formula  symmetry  case  theory  remark  result  observed
C2F3N  P21/c, monoclinic  under an applied pressure of 1.5 GPa  r²SCAN+D3(BJ)  -  volume 13 Å³ per atom  -
YFeGe2  Cmcm, orthorhombic  -  HSE06  -  theoretical band gap 0.0 eV  -
Sn3Ge3Se5Te  P4mm, tetragonal  -1.6% equibiaxial strain in (001)  PET-OMat-S (machine-learned potential)  -  energy relative to the unstrained cell 5.716 meV/atom; mean in-plane stress, positive in tension -2.237 GPa  -
4H-germanium carbide  P63mc, hexagonal  -1.5% strain applied along the [0001] axis  HSE06  -  theoretical band gap 2.9 eV  -
Ti2ZrMoS8  P2/m, monoclinic  uniaxial strain ∥ [100]: -2.25%, transverse dimensions constant  HSE06  -  theoretical band gap 0.0 eV  -
ZrMoSe2Te2  P-3m1, trigonal  -  r²SCAN+rVV10  -  formation energy -0.6 eV per atom  -
Se (selenium)  R-3m, rhombohedral  -  r²SCAN+D3(BJ)  -  density 5.076 g/cm³; mean distance to the nearest neighbour 2.252 Å; lattice constant c 6.789 Å; mean distance from the Se site to its first shell of neighbours 2.252 Å  Se (phase not stated): density 4.79 g/cm³ (given as specific gravity)
BaSr2CdSb2O  I4mm, tetragonal  -  LDA  doubtful: it includes the strain energy of another functional's geometry  formation energy -1.3 eV per atom  -
InGaCl6  C2, monoclinic  -  HSE06+D3  -  volume 26 Å³ per atom  -
Al3Y3AgCuHg  P-6, hexagonal  -  PET-MAD-S 1.6 (machine-learned potential)  -  formation energy -0.5 eV per atom  -
UCd  P4/mmm, tetragonal  -  PBEsol  doubtful  density 14.36 g/cm³  -
K4Li2AlGaP4  I222  -1.5% biaxial strain in the (001) plane  MACE-MPA-0+D3(BJ) (machine-learned potential)  -  volume 22 Å³ per atom  -
VPtSe4  C2/m, monoclinic  same cell size and shape as MnPtSe4  PBEsol+DMFT  -  theoretical band gap 0.0 eV  -
Al5Ga3N8  C222  -1.5% uniaxial strain along [100]  HSE06  -  mean electron effective mass 0.33 electron masses  -
BeCd3Se2Te2  Pmm2  -  PET-MAD-S 1.6 (machine-learned potential)  -  bulk modulus 47 GPa  -
TlAgMnSnI6  R3, rhombohedral  -  HSE06  -  largest spin moment on one atom 4.548 μB; median energy of the optical transitions 5.969 eV  -
Br (bromine)  Cmce, orthorhombic  -  GW (G0W0 from HSE06)  -  theoretical band gap 3.6 eV  -
Ag2ZnGa2S5  Cm, monoclinic  -0.5% equibiaxial strain in (001)  HSE06  -  theoretical smallest direct gap 1.719 eV  -
CrCo2Te4  C2/m, monoclinic  -  PBEsol+DMFT  -  largest lasting moment of a d shell in the paramagnet 3.145 μB; largest instantaneous moment of a d shell 3.433 μB  -
Sr2ZrSnO6  Fm-3m, cubic  -  mTASK  -  theoretical band gap 6.1 eV  -
HfZrWSe6  P312, trigonal  -  rev-vdW-DF2  -  density of states within about 0.2 eV of the Fermi level 0.582 states/eV per atom  -
Cr6In6P2N  C2/m, monoclinic  -  r²SCAN  -  density of states within about 0.4 eV of the Fermi level 0.497 states/eV per atom; spin polarisation near the Fermi level -1.62 %; largest spin moment on one atom 3.146 μB  -
Pt7Ni  Fm-3m, cubic  -3% strain applied along the [111] axis  HSEsol  -  density of states within about 0.2 eV of the Fermi level 0.586 states/eV per atom; spin polarisation near the Fermi level -1.25 %; largest spin moment on one atom 1.485 μB  -
In4Al3P6Sb  R3m, rhombohedral  same cell size and shape as In4Ga3P6Sb  PBEsol  -  bulk modulus 70 GPa  -
TaW6Ti  P4/mmm  -  PBEsol  -  theoretical band gap 0.0 eV  -
Ba2CN2H2  P-3m1, trigonal  -  rev-vdW-DF2  -  lowest optical phonon at the zone centre (negative if imaginary) 43.02 cm⁻¹  -
Ru9Ni  P-6m2, hexagonal  -3.6% equibiaxial strain in (0001)  r²SCAN  -  lattice constant a 2.602 Å; lattice constant c 21.54 Å; density 12.73 g/cm³; mean distance to the nearest neighbour 2.593 Å; shortest distance from Ni to its first shell of neighbours 2.571 Å; longest distance from Ni to its first shell of neighbours 2.602 Å  -
Sr2AlNbO6 (strontium aluminum niobate)  P4/mmm, tetragonal  -  HLE17  -  theoretical smallest direct gap 1.345 eV  -
U3Si (triuranium silicide)  I4/mcm, tetragonal  +2.4% equibiaxial strain in (100)  r²SCAN  -  volume 20 Å³ per atom  unstrained U3Si (I4/mcm): volume 19.77 Å³/atom (diffraction)
Be8HfTi3  Fmmm, orthorhombic  -  PET-MAD-S 1.6 (machine-learned potential)  -  shear modulus (Hill average) 84.43 GPa; Young's modulus (Hill average) 202.9 GPa; Poisson's ratio (Hill average) 0.201; longitudinal speed of sound in a polycrystal 7.020 km/s; transverse speed of sound in a polycrystal 4.293 km/s; elastic Debye temperature 618.0 K  -
Bi3InS6  R-3m, rhombohedral  R-3m chemical order, 0% hetero-pairs  PET-OMat-S+D3(BJ) (machine-learned potential)  -  volume 25 Å³ per atom  -
Pt4Cu2InGa  P4/mmm, tetragonal  -  PET-MAD-S 1.6 (machine-learned potential)  -  volume 15 Å³ per atom  -